Simulation summary

PtSnSe (space group R3), (11-23) surface by r²SCAN+rVV10 (remark: may be polar) -> surface energy 1.30 J/m2
akimotoite (magnesium metasilicate) by DD-r²SCANH -> excess of the least direct gap over the band gap by DD-r2SCANH 0.10 eV
tetragonal BeSiS$_{3}$ (space group #111) by r2SCAN -> net moment 0.00 μB/atom
Ca2Sb2O7 (space group Imma) by HSE06 -> calculated band gap 3.85 eV; vs measured: band gap 4.02 eV
hexagonal ditantalum nitride (space group #162), spin-orbit: if heavy by the bands' velocities (r²SCAN, with PBEsol's spin-orbit correction) -> plasma energy in r2SCAN, with any correction for spin-orbit coupling 3.88 eV
rhombohedral GeSe (germanium monoselenide) (space group #166), (0001)-oriented surface by r²SCAN+D4 -> ionization energy 4.58 eV; vs measured: GeSe (orthorhombic layered, Pnma): ionisation energy 5.48 eV (XPS)
MgAs2P2 (space group P41212), temperature: 300 by derived from AMSET without the carriers' screening of phonons (r²SCAN's bands fitted to HSE06's, with spin-orbit coupling), and from the phonons' Boltzmann equation (r²SCAN+rVV10) -> peak figure of merit with electrons at 900 K for the lattice scaled from 300 K 1.15
Sc2Os3Ge (space group R-3m) by r2SCAN -> density 12.28 g/cm³, energy above competing phases 174 meV/atom, cohesive energy 6.43 eV/atom, states at Fermi level 0.82 per eV per atom
tetragonal BePdSe$_{2}$ (space group #131), (101)-oriented surface by r2SCAN (remark: may be polar) -> surface energy 0.78 J/m2
orthorhombic Ti$_{3}$ON (space group #44) by r2SCAN -> shear modulus 91 GPa, Young's modulus 238 GPa
orthorhombic Ti$_{2}$O$_{2}$N (space group #71) by r²SCAN, for the best-conducting or the mean polarisation -> photon energy at which transitions between bands give an ε2 of 1 for the best-conducting or the mean polarisation 0.79 eV, energy of the lowest plasmon for the best-conducting or the mean polarisation 1.87 eV
hexagonal V$_{2}$MoC$_{3}$ (space group #187) by r2SCAN -> density 6.82 g/cm³, energy above competing phases 137 meV/atom, cohesive energy 6.62 eV/atom, states at Fermi level 0.50 per eV per atom
tetragonal KCuO$_{2}$ (potassium cuprate(III)) (space group #127) by r²SCAN+U -> density 4.01 g/cm³
ZrSiS (space group P4/nmm) by r2SCAN -> density 4.90 g/cm³, energy above competing phases -102 meV/atom, states at Fermi level 0.12 per eV per atom; vs measured: density 4.96 g/cm³ (tetragonal, calculated from X-ray cell)
monoclinic Rb$_{3}$Au$_{3}$Zn$_{4}$ (space group #11), (001)-oriented surface by r2SCAN -> work function 1.35 eV
Rb2BaSnTe4 (space group P212121) by r²SCAN+rVV10 -> density 4.75 g/cm³, energy above competing phases 32 meV/atom, cohesive energy 3.30 eV/atom